DFT results

We ran SevenNet-l3i5 (machine-learned potential) on BaCaAs in I4/mmm, tetragonal (remark: without LO-TO splitting) and found that its top zone-centre optical mode is 216 cm^-1. Measurements on Rb2TeBr6 (Fm-3m) find a bulk modulus of 15.25 GPa (powder, synchrotron X-ray diffraction to 6.8 GPa). We ran DFT (PBE) on cubic rubidium hexabromotellurate and found that its incompressibility is 9 GPa. We ran DFT (PBEsol) on ordered Hf0.25Zr0.5Ti0.25O2 in Pm, monoclinic and found that its effective mass of electrons is 1.18 m₀. We ran HSE06 hybrid DFT on ordered Ba0.5Sr0.5ZrO3 in Amm2, orthorhombic (remark: doubtful: the cells may differ in a second way, such as a distortion that only some of them made, so their differences needn't come from the stated change) and found that its theoretical band-gap energy is 4.80 eV. In the lab, Mg2Pb (Fm-3m) shows a volume of 26.38 Å³/atom (293 K, diffraction). When antifluorite magnesium plumbide is calculated with AM05, the cell volume per atom is 27.1 Å3/atom. When silver thioarsenite (Ag3AsS3) in R3c, rhombohedral is calculated with DFT (PBE), the directional harmonic mean hole mass ⟨1/mh*⟩⁻¹ is 0.647 m₀. We ran PET-MAD-S 1.6 (machine-learned potential) on LiCuIn2 in F-43m, cubic (remark: without LO-TO splitting) and found that its top zone-centre optical mode is 257 cm^-1. When ordered Hg0.5Mg0.5Se0.5Te0.5 in R3m, rhombohedral is calculated with MACE-MPA-0 (machine-learned potential), the cell volume per atom is 25.9 Å3/atom. We ran rigid-ion Morse (force field) on ordered Ge0.5Si0.5O2 in C2, monoclinic (at 3 GPa) and found that its cell volume per atom is 15.0 Å3/atom. Measurements on Co (P63/mmc) find a shear modulus of 77.47 GPa (averaged experimental value referred to 0 K), a Young's modulus of 211 GPa (in tension), a C11 of 307 GPa (hcp, 298 K), a C12 of 159 GPa (hexagonal, single crystal, 298 K), a C13 of 101.9 GPa (α (hcp), single crystal, 298 K, adiabatic) and a C33 of 358.1 GPa (hcp, single crystal, 298 K). When alpha-cobalt in P6_3/mmc, hexagonal is calculated with PET-OMat-S (machine-learned potential), the G_VRH is 93.19 GPa, the VRH-averaged elastic modulus E is 231.8 GPa, the elastic modulus C11 is 285.4 GPa, the elastic modulus C12 is 100.9 GPa, the elastic modulus C13 is 65.54 GPa and the elastic modulus C33 is 320.6 GPa. We ran AM05 on In6N5P in P3m1 and found that its mean density of states in a window of roughly ±0.4 eV centred on EF is 0.064 states/eV per atom. We ran DFT (PBE) on titanium monosilicide (TiSi) in Cmmm, orthorhombic (-1.2% biaxial strain in the (100) plane) and found that its lowest optical-branch frequency at the BZ center (negative for an imaginary mode) is 135.9 cm^-1. As measured, unstrained CdF2 (cubic fluorite, Fm-3m) has a band gap of 8.0 eV. We ran HSE06+SOC on cadmium(II) fluoride (CdF2) in Fm-3m, cubic (on the lattice of HgF2) and found that its theoretical band-gap energy is 4.64 eV. When LiRhO2 in R-3m, rhombohedral (on the lattice of LiCoO2) is calculated with DFT (PBEsol), the elastic modulus C33 is 309.0 GPa, the elastic modulus C44 is 110.4 GPa, the Poisson's ratio from the Hill-averaged bulk and shear moduli is 0.352, the polycrystalline longitudinal elastic wave velocity vl is 7.122 km s⁻¹, the speed of sound (shear waves, polycrystal) is 3.399 km s⁻¹ and the Debye temperature (elastic) is 571.5 K. We ran RPBE on B2 CaCd and found that its cell volume per atom is 30.2 Å3/atom. We ran PET-OMat-S (machine-learned potential) on Ga2AlSb3 in Imm2 (-1% uniaxial strain along [100]) and found that its cell volume per atom is 29.9 Å3/atom. We ran PET-MAD-S 1.6 (machine-learned potential) on SiSn in P63mc and found that its speed of sound (shear waves, polycrystal) is 2.587 km s⁻¹ and its Debye temperature (elastic) is 284.9 K. We ran DFT (PBE) on SnWO5 in Pmn21 (on the lattice of TiWO5) and found that its average nearest-neighbor distance is 1.873 Å and its average distance from the Sn site to its first coordination shell is 1.948 Å. When CaFe2PAs in I4mm, tetragonal is calculated with DFT (PBEsol), the mean density of states in a window of roughly ±0.2 eV centred on EF is 0.470 states/eV per atom. In experiments on InS (Pnnm), the volume is 23.29 Å³/atom (diffraction). We ran DFT-LDA on InS in P-6m2 and found that its cell volume per atom is 25.0 Å3/atom. When Cs2SiSe3 in C2/m, monoclinic (+3.6% shear strain between [001] and [010]) is calculated with HSE06 hybrid DFT, the theoretical band-gap energy is 3.13 eV. We ran rigid-ion Morse (force field) on BaFe2ZrO6 in P4/mmm, tetragonal and found that its cell volume per atom is 11.5 Å3/atom. Measurements on unstrained SiO2 (P6222) find a volume of 13.23 Å³/atom (diffraction). We ran DFT (PBEsol) on high quartz (silicon dioxide) (+1% biaxial strain in the (0001) plane) and found that its cell volume per atom is 13.9 Å3/atom. When MoSeTe in P-6m2, hexagonal (+2.4% biaxial strain in the (0001) plane) is calculated with rev-vdW-DF2, the ⟨σ∥⟩ (tension positive) is 3.975 GPa.